Computed values

1. HfWO$_5$ [#26], on the lattice of TiWO5: revTPSS electron effective mass m* 0.97 m₀
2. CsKTeCl6 [F-43m], +1.5% biaxial strain in the (111) plane: HSE06 hybrid DFT calculated minimum vertical band gap 3.663 eV
3. Li$_3$TaO$_4$ [#139]: r2SCAN meta-GGA calculated band-gap energy 2.02 eV [measured: Li3TaO4 (alloy, Fm-3m): band gap = 4.65 eV]
4. Pb$_3$Zr$_2$TiO$_9$ [#6], -1.6% biaxial strain in the (010) plane: DFT (PBEsol) mean atomic volume 13.6 Å3/atom
5. VGe$_2$As, 2D slab, -1% biaxial strain in its plane: DFT (PBE) density of states N(E) averaged over approximately E$_F$ ± 0.2 eV 0.420 states/eV per atom, strain energy per atom 1.152 meV atom⁻¹, mean normal membrane stress (tension positive) -0.553 N/m
6. cubic SrTiO$_3$ [#221]: PBE+U (remark: without LO-TO splitting) maximum zone-center phonon frequency (no LO-TO splitting) 531 cm^-1 [measured: highest zone-centre phonon = 546 cm⁻¹ (cubic perovskite, earlier experimental reports)]
7. ordered MgGe$_{0.5}$Si$_{0.5}$O$_3$ [#146]: DFT (PBEsol) enthalpy of formation -2.56 eV/atom
8. K$_6$AuCuO$_2$ [#187]: DFT (PBEsol) (remark: doubtful) hole conductivity effective mass (directional harmonic mean) 3.274 m₀
9. Hg2CdTe3 [C2], +1.2% biaxial strain in the (001) plane: DFT-LDA mean atomic volume 29.5 Å3/atom
10. Al$_2$NP [#160], -0.75% uniaxial strain along [0001]: DFT (PBE) (remark: without LO-TO splitting) maximum zone-center phonon frequency (no LO-TO splitting) 640 cm^-1
11. LiNi$_2$SbO$_4$ [#129]: PBE+U magnetic moment 0.00 μB/atom
12. PbCdTe$_2$ [#8]: rev-vdW-DF2 enthalpy of formation -0.23 eV/atom
13. Cd6S3Se2Te [P3m1], +0.75% biaxial strain in the (0001) plane: DFT (PBEsol) calculated band-gap energy 0.00 eV
14. ordered Ga$_{0.375}$Al$_{0.625}$N [#8]: DFT (PBEsol) hole conductivity effective mass (directional harmonic mean) 0.648 m₀
15. CaMnO$_3$ [#62], spins alternating (010) planes: r2SCAN meta-GGA magnetic moment 0.00 μB/atom
16. phase III KNO$_3$: GW (G₀W₀@PBE) calculated minimum vertical band gap 7.331 eV